2H-SiC, (0001) in-plane biaxial strain of -0.75%
functional: DFT (r2SCAN)
volume: 10 Å^3/atom
experimental value: unstrained SiC (P63mc): volume = 10.34 Å³/atom (diffraction)